Simulation summary

Formula & Space group & Case & Theory & Remark & Result & lab value \\
\hline
chromium trioxide (CrO$_3$) & No. 40 & neutral Cr monovacancy ($\mathrm{V_{Cr}}$), 32-atom host supercell & hybrid DFT (HSE06) & doubtful & calculated largest gap near E$_F$ 2.205 eV; calculated E$_{gap}$ (HOMO-LUMO) 2.205 eV; total magnetic moment per cell 0.000 Bohr magnetons; maximum site-projected spin moment 0.795 Bohr magnetons & undoped CrO3 (Ama2): optical gap = 2.0 eV \\
ordered Sn$_{0.25}$Ge$_{0.75}$O$_2$ & No. 65 & neutral antisite Sn on the Ge sublattice ($\mathrm{Sn_{Ge}}$) (site 1 of 2), 24-atom host supercell & r2SCANh & - & calculated largest gap near E$_F$ 3.137 eV; calculated E$_{gap}$ (HOMO-LUMO) 3.137 eV & - \\
2H-WSe2 & P63/mmc & - & hybrid DFT (HSE06) & - & calculated largest gap near E$_F$ 1.414 eV; calculated E$_{gap}$ (HOMO-LUMO) 1.414 eV & band gap = 1.16 eV (single crystal, indirect, photocurrent spectroscopy) \\
beta-bismuth monoiodide & - & S on the I site ($\mathrm{S_{I}}$) (site 2 of 2), on 1 of 12 sublattice sites & hybrid DFT (HSE06) & - & calculated largest gap near E$_F$ 0.612 eV; calculated E$_{gap}$ (HOMO-LUMO) 0.000 eV; maximum site-projected spin moment 0.131 Bohr magnetons & undoped BiI (C2/m): band gap = 0.09 eV (ARPES) \\
ordered AlSe$_{0.75}$S$_{0.25}$ & No. 156 & - & PBE+D3 & - & calculated largest gap near E$_F$ 1.136 eV; calculated E$_{gap}$ (HOMO-LUMO) 1.136 eV & - \\
ordered In$_{0.6}$Al$_{0.4}$As & No. 160 & Pb on the In site ($\mathrm{Pb_{In}}$) (site 2 of 3), on 1 of 12 sublattice sites & DFT (r2SCAN) & - & calculated largest gap near E$_F$ 0.217 eV; calculated E$_{gap}$ (HOMO-LUMO) 0.000 eV & - \\
MoSe2 & P63/mmc & W substituting for Mo, under -3% of biaxial strain in the (0001) plane, 1 in 8 & HSEsol & - & calculated largest gap near E$_F$ 1.355 eV; calculated E$_{gap}$ (HOMO-LUMO) 1.355 eV & undoped MoSe2 (layer-type, P63/mmc): band gap = 1.1 eV \\
ilmenite lithium niobate & - & neutral Nb monovacancy ($\mathrm{V_{Nb}}$), 40-atom host supercell & DFT-PBEsol & - & calculated largest gap near E$_F$ 2.604 eV; calculated E$_{gap}$ (HOMO-LUMO) 0.000 eV & undoped LiNbO3 (phase not stated): band gap = 4.19 eV (6 K, indirect, optical absorption) \\
MoSSe & No. 164 & -3% biaxial strain in the (0001) plane, indexed on the ordered cell & DFT (LDA) & - & calculated largest gap near E$_F$ 0.565 eV; calculated E$_{gap}$ (HOMO-LUMO) 0.565 eV & MoSSe (P3m1): optical gap = 1.68 eV (film, 1 layer, photoluminescence) \\
ordered Mg$_{0.5}$Zn$_{0.5}$O & No. 166 & neutral antisite Zn on the Mg sublattice ($\mathrm{Zn_{Mg}}$), 28-atom host supercell & HSE06+D3(BJ) & - & calculated largest gap near E$_F$ 4.086 eV; calculated E$_{gap}$ (HOMO-LUMO) 4.086 eV & Mg0.5Zn0.5O (alloy, P63mc): band gap = 4.5 eV (film) \\
nantokite (copper(I) chloride) & - & Br on the Cl site ($\mathrm{Br_{Cl}}$), on 1 of 16 sublattice sites & HSEsol & - & calculated largest gap near E$_F$ 2.202 eV; calculated E$_{gap}$ (HOMO-LUMO) 2.202 eV & undoped CuCl (zincblende, F-43m): band gap = 3.42 eV (4 K, exciton absorption series) \\
Hf3SSe5 & P3m1 & - & r2SCAN+D3(BJ) & - & calculated largest gap near E$_F$ 0.784 eV; calculated E$_{gap}$ (HOMO-LUMO) 0.784 eV & - \\